crystal  space group  case  method  average volume per atom [Å³/atom]  measured
ordered AgTa0.5Nb0.5O3  #38  -  DFT (LDA)  16  -
InSc3YN5  #44  -  SCAN  12  -
ordered Sn0.25Si0.25Ge0.5O2  #2  +1% biaxial strain in the (001) plane  BLYP  10  -
copper(II) oxide (CuO)  #131  -1% uniaxial strain along [110]  PET-MAD-S 1.6 (machine-learned potential)  11  unstrained CuO (C2/c): volume 10.11 Å³/atom (diffraction)